Computed values

1. C$_{20}$H$_{8}$N$_{2}$S$_{4}$ [P2$_{1}$/c, no. 14], 0.5 GPa: r2SCAN+D3(BJ) V/N 11.2 Å3/atom [measured: C20H8N2S4 (P21/c) at ambient pressure: volume 11.75 Å³/atom (173 K, diffraction)]